When ZrN (Fm-3m) is measured, the shear modulus is 160 GPa, the Young's modulus is 510 GPa (fcc), the C11 is 471 GPa (295 K, neutron scattering) and the C12 is 88 GPa (295 K, neutron scattering). GGA-PBEsol predicts that rock-salt zirconium(III) nitride has a DOS near EF (about ±0.2 eV) of 0.325 states/eV per atom, a ⟨vF⟩ of 10.39 10⁵ m/s, a Voigt–Reuss–Hill shear modulus of 162.6 GPa, an aggregate Young's modulus Y (VRH) of 406.3 GPa, a second-order elastic constant C11 of 590.1 GPa and a second-order elastic constant C12 of 110.2 GPa.

LDA predicts that WMoCo6 (P-6m2) (+0.5% biaxial strain in the (0001) plane) has a DOS near EF (about ±0.2 eV) of 0.977 states/eV per atom, a spin polarization P close to the Fermi level of -0.83 % and a largest atomic spin magnetic moment of 0.163 Bohr magnetons.

r²SCAN predicts that SnGe (Fmmm) (shear strain of +2.4% between the [100] and [010] directions) has a DOS near EF (about ±0.2 eV) of 0.347 states/eV per atom, a ⟨vF⟩ of 9.459 10⁵ m/s, an E(ε) − E(0) of 0.994 meV per atom and a shear stress component of 0.694 GPa.

GGA-PBE predicts that RbSbP2 (Fd-3m) (on the lattice of CsSbP2) has a DOS near EF (about ±0.2 eV) of 0.964 states/eV per atom.